Simulation summary

GGA-PBEsol predicts that the titanium aluminum silicide TiAl2Si [No. 119] has an E_form of -0.5 eV/atom. GGA-PBEsol gives the Nb-Ru-Ir-Co compound NbRuIrCo [No. 47] (at 1.5 GPa) (remark: without LO-TO splitting) a top zone-centre optical mode of 215 cm-1. r²SCAN+D3(BJ)-ATM gives hafnium digermanide (HfGe2) [No. 63] ((001) in-plane biaxial strain of +1.5%, no out-of-plane cell relaxation) a density of states within about 0.2 eV of the Fermi energy of 0.276 states/eV per atom, an energy difference ΔE with respect to the unstrained lattice of 6.519 meV per atom and an average in-plane normal stress (+ tensile, − compressive) of 3.825 GPa. rVV10 predicts that Bi2S2Se [No. 166] has a hole effective mass (harmonic mean over directions) of 0.380 m_0, a polycrystalline shear modulus in the Voigt-Reuss-Hill approximation of 21.89 GPa, a Young's modulus E in the Hill approximation of 55.15 GPa, a c11 of 86.52 GPa and a c12 of 27.48 GPa. r²SCAN predicts that the indium mercury bismuth antimonide InHgBi2Sb2 [No. 6] has a density of states within about 0.2 eV of the Fermi energy of 0.451 states/eV per atom. TASK gives antiperovskite tetracobalt nitride ((111) plane strained biaxially by +3%) a net spin moment of 1.4 μB per atom. r²SCAN50 predicts that the potassium iron iodide KFeI4 [No. 81] has a calculated electronic band gap of 5.2 eV. r²SCAN gives BeCd3TeS3 [No. 160] (remark: without LO-TO splitting) a top zone-centre optical mode of 444 cm-1. r²SCAN predicts that titanium monoboride (TiB) [No. 11] has a lattice parameter a of 3.280 Å, a unit-cell parameter b of 3.048 Å, a lattice parameter c of 4.539 Å, a crystallographic density Dx of 4.604 g/cc, an avg. NN distance rNN of 2.085 Å and a mean interatomic distance between titanium and its 7 nearest neighbouring atoms of 2.381 Å. In experiments on TiB (Pnma), the density is 4.56 g/cm³. EAM (force field) predicts that the Ti-Ta-Al compound Ti2TaAl9 [No. 69] (remark: doubtful: it relaxed to a cell whose proportions differ from the given one's by over 8%) has a bulk modulus B0 of 81 GPa. optB88-vdW predicts that the Ru-Co-Al compound Ru3Co2Al5 [No. 123] has a volume of 13 Å³ per atom. HSE gives the rubidium silver aluminum bromide Rb2AgAlBr6 [No. 225] a calculated Eg (direct) of 2.418 eV. LDA+U gives Cd2Zn2SSe3 [R3m] a hole effective mass (harmonic mean over directions) of 0.225 m_0. r²SCAN gives PtSeO4 [I-4] a volume of 14 Å³ per atom. HSE12 gives CdGaAsS [No. 160] ((0001) plane strained biaxially by -1%) a calculated Eg (direct) of 1.746 eV. WC predicts that the calcium copper ruthenium silicide CaCuRuSi2 [No. 119] has a density of states within about 0.2 eV of the Fermi energy of 0.552 states/eV per atom. GW (G0W0 from HSE06) predicts that silver aluminum diselenide (AgAlSe2) [No. 166] has a calculated Eg (direct) of 2.768 eV. In experiments on AgAlSe2 (I-42d), the band gap is 2.55 eV. WC predicts that CrB-type scandium monosilicide [No. 63] (uniaxially strained by -3% along [010], zero transverse strain) has a density of states within about 0.2 eV of the Fermi energy of 0.528 states/eV per atom and a mean magnitude of the group velocity on the Fermi surface of 4.238 10⁵ m/s. OFR2 gives the barium strontium platinum bromide BaSrPtBr [No. 11] (remark: doubtful: it includes the strain energy of another functional's geometry) an E_form of -1.4 eV/atom. GGA-PBEsol gives the Sr-Mg-Cd-Zn compound SrMgCd2Zn2 [No. 164] a bulk modulus B0 of 47 GPa. Stillinger-Weber (force field) predicts that Zn6SeTe5 [No. 146] has a volume of 27 Å³ per atom. HSE predicts that the Mn-Fe-Pd-Ga compound MnFePdGa [No. 216] (remark: doubtful) has an E_form of -0.2 eV/atom. r²SCAN predicts that the Ta-Al-Co compound Ta2AlCo5 [No. 21] (under uniaxial strain of -1.2% in the [100] direction) has a density of states within about 0.2 eV of the Fermi energy of 0.581 states/eV per atom, a spin polarization near the Fermi level of -42.21 %, a largest atomic spin magnetic moment of 1.499 μ_B, an energy difference ΔE with respect to the unstrained lattice of 1.464 meV per atom and a uniaxial stress (tension positive) of -3.265 GPa. WC predicts that Rb3SeO4F [P-43m] has a conduction-band effective mass of 0.61 m_0.